DFT results

| Formula | Symmetry | Case | lab value | Functional | Result |
|---|---|---|---|---|---|
| B1 ZnO | - | -1% uniaxial strain along [111] | unstrained ZnO (P63mc): volume = 11.90 Å³/atom (298 K, diffraction) | rigid-ion Morse (force field) | cell volume per atom 9.0 Å³ per atom |
| cubic MnIrCoGe | F-43m | - | - | HSE12s | computed energy band gap 0.00 eV |
| Mg2CrTaN4 | P2/m | - | - | r²SCAN | cell volume per atom 10.0 Å³ per atom |
| rhombohedral SnSi8C | R3m | at 6 GPa | - | r²SCAN | cell volume per atom 18.3 Å³ per atom |
| tetragonal Ta3Pd2 | I4/mmm | -3% biaxial strain in the (100) plane | - | v2-sregTM | mean density of states in a window of roughly ±0.2 eV centred on EF 0.741 states/eV per atom |
| Sc5Sb | Cmmm | at 0.5 GPa | - | r²SCAN | cell volume per atom 23.3 Å³ per atom |
| tetragonal Sn2Si5C | I-4 | +2.4% biaxial strain in the (001) plane | - | PBE0 | computed energy band gap 1.16 eV |
| cubic SrTiIrAl | F-43m | - | - | PBEsol | G_VRH 11.64 GPa; E_VRH 33.78 GPa; elastic tensor component C11 168.9 GPa; elastic tensor component C12 88.45 GPa; elastic tensor component C44 3.30 GPa |
| hexagonal WCu5 | P-62m | - | - | RPA@r2SCAN | formation enthalpy 0.29 eV atom⁻¹ |
| rhombohedral AgLaSe2 | R-3m | - | - | MACE-MPA-0 (machine-learned potential) | bulk modulus 50 GPa |
| AlB2-type NbB2 | P6/mmm | +4.5% shear strain between [11-20] and [0001] | - | optPBE-vdW | reflectance at 589 nm 71.51 %; index of refraction at 589 nm 1.885; k (589 nm) 4.259; index of refraction at 193 nm 2.380; k (193 nm) 2.327 |
| Fe-langasite Sr3Fe3Si2NbO14 | - | spins up-up-down | - | r²SCAN | magnetic moment 0.22 Bohr magnetons per atom |
| AuCuBi2O2Se2 | P-4m2 | - | - | TASK | hole conductivity effective mass (directional harmonic mean) 0.489 m_e |
| monoclinic ordered CuInTe1.5S0.5 | C2 | - | - | HSEsol | computed energy band gap 0.92 eV |
| LiZn2ScO4 | I-42m | - | - | MACE-MPA-0 (machine-learned potential) | cell volume per atom 12.4 Å³ per atom |
| tetragonal CdTiGa2 | P4/mmm | - | - | PET-MAD-S 1.6 (machine-learned potential) | cell volume per atom 16.8 Å³ per atom |